Calculated properties

TiN3Cl3 (space group P-1, #2) by DFT (LDA) → calculated max. energy gap near E_F 2.305 eV, calculated energy gap between occupied and unoccupied states 2.305 eV
NbOsSb (space group F-43m, #216) by vdW-DF → calculated max. energy gap near E_F 0.270 eV, calculated energy gap between occupied and unoccupied states 0.270 eV
Ni2Mo3O8 (space group P6_3mc, #186) by r2SCAN+rVV10 → calculated max. energy gap near E_F 1.193 eV, calculated energy gap between occupied and unoccupied states 1.193 eV; vs lab value: band gap = 1.7 eV (polar hexagonal A2Mo3O8 (kamiokite type), single crystal, optical transmittance)
beta-Y2Si2O7 (space group C2/m), Pb substituting for Si, 1 in 6 by DFT-PBEsol → calculated max. energy gap near E_F 2.825 eV, calculated energy gap between occupied and unoccupied states 2.825 eV
ZrSiO4 (zirconium(IV) silicate) (space group I4_1/amd, #141) by B1WC → calculated max. energy gap near E_F 6.231 eV, calculated energy gap between occupied and unoccupied states 6.231 eV; vs lab value: band gap = 6.5 eV (body-centred tetragonal, approximate experimental value)
Sr2TiPtO6 (space group I4/m), Ga substituting for Pt, 1 in 4 by DFT-HSE06 → calculated max. energy gap near E_F 2.477 eV, calculated energy gap between occupied and unoccupied states 0.000 eV, max. atomic spin moment m_s 0.198 μB
Li2TiO3 (lithium metatitanate) (space group C2/c, #15) by LAK → calculated max. energy gap near E_F 3.144 eV, calculated energy gap between occupied and unoccupied states 3.144 eV
La3NiAlS7 (space group P6_3, #173) by DFT-HSE06 (remark: not the ground state) → calculated max. energy gap near E_F 2.679 eV, calculated energy gap between occupied and unoccupied states 2.679 eV, max. atomic spin moment m_s 1.558 μB
pseudobrookite-type magnesium dititanate, substitutional copper impurity at the magnesium site (Cu_Mg), sublattice concentration 1/6 by DFT-HSE06 → calculated max. energy gap near E_F 3.725 eV, calculated energy gap between occupied and unoccupied states 3.725 eV, total spin moment per cell 1 μB, max. atomic spin moment m_s 0.766 μB; vs lab value: undoped MgTi2O5 (pseudobrookite, Cmcm): band gap = 3.4 eV
Ga2Al2P3Sb (space group Pm, #6), substitutional tellurium impurity at the antimony site (Te_Sb), sublattice concentration 1/4 by DFT-HSE06 → calculated max. energy gap near E_F 1.154 eV, calculated energy gap between occupied and unoccupied states 0.000 eV
SrGeSe3 (space group C2/m, #12) by DFT-HSE06 → calculated max. energy gap near E_F 2.023 eV, calculated energy gap between occupied and unoccupied states 2.023 eV
Cs2Li2HfSe4 (space group C222, #21) by DD-RSH-CAM → calculated max. energy gap near E_F 4.680 eV, calculated energy gap between occupied and unoccupied states 4.680 eV
Sn3Ge4Se2Te5 (space group Cm, #8), substitutional antimony impurity at the germanium site (Sb_Ge) (site 1 of 4), 6.25% Sb doping by DFT-HSE06 → calculated max. energy gap near E_F 0.212 eV, calculated energy gap between occupied and unoccupied states 0.000 eV
wurtzite zinc monoselenide by DD-r2SCANH → calculated max. energy gap near E_F 2.974 eV, calculated energy gap between occupied and unoccupied states 2.974 eV; vs lab value: band gap = 2.8 eV (wurtzite)
VCl3 (space group P-31m), neutral Cl vacancy, 24-atom cell by HSE06+D3(BJ) (remark: doubtful) → calculated max. energy gap near E_F 0.997 eV; vs lab value: VCl3 (R-3): band gap = 2.08 eV (film, 1 layer, 4.3 K, scanning tunnelling spectroscopy)
Ba2LaNbO6 (space group C2/m, #12), substitutional hydrogen impurity at the oxygen site (H_O) (5-fold site), sublattice concentration 1/24 by DFT-HSE06 → calculated max. energy gap near E_F 4.533 eV, calculated energy gap between occupied and unoccupied states 0.000 eV
orthorhombic AgCNS, substitutional selenium impurity at the silver site (Se_Ag), sublattice concentration 1/8 by DFT-HSE06 → calculated max. energy gap near E_F 2.680 eV, calculated energy gap between occupied and unoccupied states 0.732 eV, total spin moment per cell 1 μB; vs lab value: AgCNS (C2/c): band gap = 3.4 eV (powder, nanostructure, diffuse reflectance)
In2Al3P2As3 (space group C2, #5) by DFT-PBEsol → calculated max. energy gap near E_F 1.327 eV, calculated energy gap between occupied and unoccupied states 1.327 eV
Cu6Zn3Sn3S8Se4 (space group Cm, #8), substitutional cadmium impurity at the zinc site (Cd_Zn) (site 1 of 3), sublattice concentration 1/6 by DFT-HSE06 → calculated max. energy gap near E_F 1.015 eV, calculated energy gap between occupied and unoccupied states 1.015 eV
Li12Cu3Se2Br13 (space group Cm), far pair by DFT-HSE06 (remark: doubtful: the moment doesn't fit the electron count, so bands are partly filled on this k-mesh) → calculated max. energy gap near E_F 3.072 eV, calculated energy gap between occupied and unoccupied states 0.000 eV, total spin moment per cell 1 μB, max. atomic spin moment m_s 0.565 μB
Cd3Zn5Se8 (space group Pmm2, #25), neutral antisite zinc on the cadmium sublattice (Zn_Cd) (site 2 of 3), calculated in a cell of 32 atoms by HSE03+SOC → calculated max. energy gap near E_F 1.623 eV, calculated energy gap between occupied and unoccupied states 1.623 eV
Lu3Au3Sb4 (space group I-43d, #220), substitutional scandium impurity at the lutetium site (Sc_Lu), sublattice concentration 1/12 by r2SCAN-L → calculated max. energy gap near E_F 0.733 eV, calculated energy gap between occupied and unoccupied states 0.733 eV
chalcopyrite zinc silicon nitride, substitutional indium impurity at the zinc site (In_Zn), sublattice concentration 1/8 by DFT-PBEsol → calculated max. energy gap near E_F 2.785 eV, calculated energy gap between occupied and unoccupied states 0.000 eV
Y2Ni2O7 (space group Fd-3m, #227), neutral oxygen interstitial (O_i), calculated in a cell of 44 atoms by r2SCAN+rVV10 → calculated max. energy gap near E_F 0.645 eV, calculated energy gap between occupied and unoccupied states 0.645 eV